Computed values

DFT-LDA run on mitrofanovite Pt₃Te₄ finished: volume = 22.9 Å³ per atom [experiment: volume = 23.21 Å³/atom (diffraction)]
PET-OMat-S (machine-learned potential) run on manganese iron germanide (MnFeGe₂) [No. 4], -1.6% uniaxial deformation along [100] finished: energy relative to the unstrained cell = 1.913 meV/atom, uniaxial stress, positive in tension = -2.950 GPa
DFT (PBE) run on MnFe2Pt [Pmm2], +2% biaxial strain in the (100) plane finished: density of states within about 0.2 eV of the Fermi level = 0.771 states/eV per atom, spin polarisation near the Fermi level = -20.79 %, largest spin moment on one atom = 3.379 μB
MACE-MPA-0 (machine-learned potential) run on Ta2WCN2 [Pm] (remark: doubtful: it relaxed to a cell whose proportions differ from the given one's by over 8%; without LO-TO splitting) finished: top optical phonon = 517 cm⁻¹
SevenNet-l3i5+D3(BJ) (machine-learned potential) run on Au2ZnGeS4 [I-42m], at 1.5 GPa finished: volume = 21.0 Å³ per atom
DFT (PBE) run on wurtzite gallium mononitride [No. 186], uniaxial [112̄0] strain of +1.5%, laterally clamped finished: calculated smallest direct gap = 1.833 eV [experiment: unstrained GaN (wurtzite, P63mc): band gap = 3.5 eV (300 K)]
optB88-vdW run on IrPtNi6Si8 [Pm], -2.4% biaxial strain in the (001) plane finished: calculated band gap = 0.00 eV
SevenNet-l3i5 (machine-learned potential) run on InBSeF₄ [No. 216] (remark: without LO-TO splitting) finished: top optical phonon = 984 cm⁻¹
DFT (PBEsol) run on ruthenium cobalt nickel silicide (Ru₂CoNiSi₈) [No. 8] finished: density of states within about 0.4 eV of the Fermi level = 0.295 states/eV per atom
PET-OMAD-S (machine-learned potential) run on hafnium titanium boride (HfTiB₂) [No. 166] finished: elastic constant C44 = 128.0 GPa, Poisson's ratio (Hill average) = 0.280, longitudinal speed of sound in a polycrystal = 5.578 km/s, transverse speed of sound in a polycrystal = 3.082 km/s, elastic Debye temperature = 440.1 K
DFT (PBE) run on zirconium nickel silicide (Zr₃NiSi₄) [No. 6] finished: energy of formation = -0.65 eV per atom
DFT (PBEsol) run on ZnGeCSe [No. 24], biaxially strained by +1.5% in the (100) plane finished: energy relative to the unstrained cell = 2.857 meV/atom, mean in-plane stress, positive in tension = 2.023 GPa